Experiment gives SnNi2Sc2 (P4/mbm) a = 7.093, c = 3.38 Å (diffraction). At the GGA-PBE level, SnNi₂Sc₂ (P4/mbm) shows a lattice constant a of 7.115 Å, a lattice constant c of 3.403 Å, a density of 6.285 g/cm³, a mean distance to the nearest neighbour of 2.630 Å, a shortest distance from Sc to its first shell of neighbours of 2.685 Å and a longest distance from Sc to its first shell of neighbours of 2.715 Å.
At the GGA-PBEsol level, ordered AlAs₀.₅Sb₀.₅ (P3m1) (+2% biaxial strain in the (0001) plane) (remark: doubtful: the gap is so narrow that the bands may be crossed or inverted) shows a computed smallest direct gap of 0.137 eV.